formula  symmetry  system  expt.  theory  remark  result
Zn2SiO4 phase III  -  -  Zn2SiO4 (R-3): volume 12.52 Å³/atom (diffraction)  r2SCAN  -  volume 12.4 Å^3/atom
CuMnAsO4  Cmcm  start: HSE06  -  DFT (HSE06)  -  HSE06 starting-point band gap for G0W0 1.89 eV
RbB4CN3(0001) slab  P-6m2  -  -  r2SCAN+rVV10  -  surface energy γ 0.29 J/m^2
ScHfGe2N5  Pnma  -  -  r2SCAN  -  E_f -1.01 eV atom⁻¹
MgCr3Te6  P-31m  -  -  r2SCAN  -  E_f -0.46 eV atom⁻¹
BaMg2Te3  Cmcm  -  -  r2SCAN+rVV10  -  E_f -1.35 eV atom⁻¹
CrTeI  F-43m  -  -  r2SCAN+rVV10  -  E_f -0.55 eV atom⁻¹
Ta6Nb5Ir  Immm  -  -  r2SCAN  -  volume 17.6 Å^3/atom
Cu4GeO4  Pcca  -  -  r2SCAN  -  E_f -0.89 eV atom⁻¹
Mg2V3S5  C2/c  double counting: following, bands: pbesol, kelvin: 600  -  PBEsol+DMFT at 600 K, paramagnetic  -  PM-phase electronic gap within DMFT 1.4 eV; maximum persistent local moment μ_loc (one Cartesian component, paramagnetic DMFT) 2.91 Bohr magnetons; maximum root-mean-square z component of the instantaneous local moment in DMFT 3.05 Bohr magnetons
ScGa2CrSe6  Cm  -  -  r2SCAN+rVV10  -  E_f -1.04 eV atom⁻¹
La3ZrN4  I-43m  -  -  r2SCAN  -  density ρ 7.07 g/cm3; ΔE vs. competing phases 30 meV/atom; cohesive energy per atom 6.20 eV atom⁻¹; total DOS at the Fermi energy 0.24 per eV per atom
SrCu2RhN3  Pmm2  -  -  r2SCAN  -  density ρ 5.68 g/cm3; ΔE vs. competing phases 225 meV/atom; cohesive energy per atom 4.26 eV atom⁻¹; total DOS at the Fermi energy 0.33 per eV per atom
LiLuO2  I41/amd  -  -  r2SCAN  -  volume 11.9 Å^3/atom
Cu2ZnGe2  P-3m1  -  -  r2SCAN  -  density ρ 6.71 g/cm3; ΔE vs. competing phases 34 meV/atom; cohesive energy per atom 3.42 eV atom⁻¹; total DOS at the Fermi energy 0.18 per eV per atom
Mn2CrTeS2  Ibam  -  -  r2SCAN  -  density ρ 4.32 g/cm3; cohesive energy per atom 3.82 eV atom⁻¹
Ni2C  Pnnm  -  -  r2SCAN  -  volume 9.3 Å^3/atom
ZrNbFe2Ru2Sn2  P-4m2  (112) surface  -  r2SCAN+rVV10  -  vacuum work function 4.38 eV
AgBI4(100) slab  I-4  -  -  r2SCAN  -  surface energy γ 0.09 J/m^2
Ba3V2O7  I4/mmm  -  -  r2SCAN+U  -  net magnetization 0.00 μB/atom
Ca2CuNiN2  P42/mnm  -  -  r2SCAN  -  K0 108 GPa
NiAl2SiO6  R3  -  -  HSE06  -  Young's modulus calculated with HSE06 380 GPa; shear modulus 151.5 GPa; HSE06 bulk modulus 257 GPa
Zn3TeO6  R3  -  -  the RPA on formation and cohesion (on r2SCAN's orbitals)  -  RPA formation energy -1.53 eV atom⁻¹; cohesive energy in the random-phase approximation 3.56 eV atom⁻¹
Cd3Fe9O16  Pm  -  -  r2SCAN+U  -  volume 11.6 Å^3/atom
FeN  F-43m  (111) surface  -  r2SCAN  may be polar  surface energy γ 1.68 J/m^2
CoMoN2  P63/mmc  without spin polarization  -  r2SCAN  -  volume 9.0 Å^3/atom
Bi2S5  C2  -  -  r2SCAN  -  volume 28.8 Å^3/atom
Sr6Sn2NF  Fm-3m  -  -  r2SCAN+rVV10  -  net magnetization 0.00 μB/atom
filled skutterudite LaFe4Sb12  -  -  -  r2SCAN  -  density ρ 7.84 g/cm3; ΔE vs. competing phases 46 meV/atom; cohesive energy per atom 3.26 eV atom⁻¹; total DOS at the Fermi energy 0.23 per eV per atom
ordered Ga1.5Al0.5O3  P-1  -  -  r2SCAN  -  K0 188 GPa
LiBaNi2Al4O11  R-3m  -  -  r2SCAN  the magnetic order is undecided  net magnetization 0.05 μB/atom
FeSc2AlO6  P-6m2  -  -  r2SCAN+U  -  spin-spiral stabilization energy relative to the most stable collinear configuration 16.4 meV per magnetic atom; turn angle per unit length of the magnetic spiral 734 ° per nm; modulation period of the spiral spin structure 5 Å; deviation from collinearity of the nearest mutually rotated spins in the spin spiral 60 degrees